DFT results

tetragonal Sr2RhCdN in P4/mmm, -2% [001] uniaxial strain by r²SCAN -> volume 22.7 Å³/atom
orthorhombic CoC4N2H4Cl2 in Cmmm by SOGGA11 -> largest on-site spin moment 0.909 μ_B
monoclinic Si7C in Pm by GGA-PBEsol -> DOS within ~0.2 eV of EF 0.093 states/eV per atom
RhZn2Ga in P21/m, +1% biaxial strain in the (001) plane by r²SCAN -> volume 14.2 Å³/atom
Cd2ZnGe2O7 in P-421m by r²SCAN -> volume 13.4 Å³/atom
Fe3Cu in Pm-3m by GGA-PBEsol -> wavenumber of the lowest-lying optical phonon at the Brillouin zone centre (negative if imaginary) 214.6 cm-1
trigonal Zr3CrIn2C2 in P3m1 by GGA-PBEsol -> wavenumber of the lowest-lying optical phonon at the Brillouin zone centre (negative if imaginary) 64.98 cm-1
tetragonal MgGa2 in I4/mmm by SCAN (remark: doubtful) -> mean Fermi speed 11.46 10⁵ m/s
tetragonal HfZr2Pt4Bi4 in I-42m, +2.25% shear deformation between [100] and [001] by HSE -> strain energy 1.980 meV per atom, tangential stress 1.157 GPa
orthorhombic Mn2IrCo2CuAl2 in I222 by vdW-DF2 (remark: doubtful: it includes the strain energy of another functional's geometry) -> ΔHf -0.29 eV/atom
monoclinic C3H5AuClN in P2_1/m, at 1 GPa by HSE06+D3(BJ) -> calculated energy band gap 4.40 eV
BiOF in R-3m, at 9 GPa by r²SCAN -> volume 14.3 Å³/atom; vs measured: BiOF (P4/nmm) at ambient pressure: volume 14.57 Å³/atom (diffraction)
cubic YGaO3 in Pm-3m by vdW-DF-C09 (remark: without LO-TO splitting) -> highest Γ-point phonon frequency 736 cm-1
C4HN5 in P21/c by rVV10 -> ΔHf 0.30 eV/atom
PbHgS2 in I-42d by MN15-L -> calculated minimum direct band gap 1.775 eV
hexagonal BaZrAs2 in P6_3/mmc, biaxial ε∥ = -0.5%, (10-10) plane by r²SCAN -> volume 26.6 Å³/atom
orthorhombic HfNbLiCuSn4 in Pmm2, in the HfZrLiCuSn4 lattice by r²SCAN -> DOS within ~0.2 eV of EF 0.254 states/eV per atom
BiSbSeTe2, sheet by r²SCAN (remark: doubtful) -> E_vac − E_CBM 4.78 eV
CsKNa2Mg4P4 in I4mm by WC -> calculated minimum direct band gap 1.271 eV
tetragonal Ba2CoPtN in P4/mmm, in the Ca2CoPtN lattice by r²SCAN -> DOS within ~0.2 eV of EF 0.261 states/eV per atom, spin polarization near the Fermi level -1.72 %, GH 41.40 GPa, E_Hill 116.2 GPa, second-order elastic constant C11 346.9 GPa, second-order elastic constant C12 103.9 GPa
monoclinic MnNb2Se6 in C2/m by HSE (remark: not the ground state) -> largest on-site spin moment 3.763 μ_B
Bi3SbSe3 in P21/m by HSE -> ΔHf -0.23 eV/atom
C26H16Se2 in P21/c by rVV10 -> calculated energy band gap 2.04 eV
orthorhombic Ni2In in Pnma, +0.5% [001] uniaxial strain by r²SCAN -> volume 13.6 Å³/atom; vs measured: unstrained Ni2In (P63/mmc): volume 12.97 Å³/atom (diffraction)
monoclinic CrTa4NbSi6 in P2/m by PET-OMat-S (machine-learned potential) (remark: without LO-TO splitting) -> highest Γ-point phonon frequency 412 cm-1
ZrIr2Si in Cmcm, -0.75% biaxial strain in the (010) plane by PET-OMat-S (machine-learned potential) -> strain energy 2.116 meV per atom, ⟨σ∥⟩ (tension positive) -2.945 GPa
orthorhombic Pt7Ni5 in Pmm2, biaxial ε∥ = -1%, (010) plane by r²SCAN (remark: doubtful) -> strain energy 3.437 meV per atom, ⟨σ∥⟩ (tension positive) -3.876 GPa
cubic YCu7O12 in Im-3 by HSE -> calculated energy band gap 0.00 eV
orthorhombic RhCu2 in Cmcm by r2SCAN-L -> ΔHf 0.07 eV/atom
Hf2SnSe4Te2 in C2/m by r2SCAN+D3(BJ) -> average distance from the Sn site to its 6 nearest neighbors 2.725 Å
monoclinic HfW2TaC4 in C2/m by MACE-MPA-0 (machine-learned potential) -> GH 160.1 GPa, E_Hill 415.8 GPa, Hill-averaged Poisson ratio 0.298, polycrystalline P-wave velocity 6.180 km/s, isotropic aggregate VS 3.312 km/s, ΘD (elastic) 494.8 K
tetragonal Np in P4/nmm, (001) in-plane biaxial strain of +3%, no out-of-plane cell relaxation by r²SCAN -> DOS within ~0.2 eV of EF 2.323 states/eV per atom, strain energy 60.16 meV per atom, ⟨σ∥⟩ (tension positive) 15.88 GPa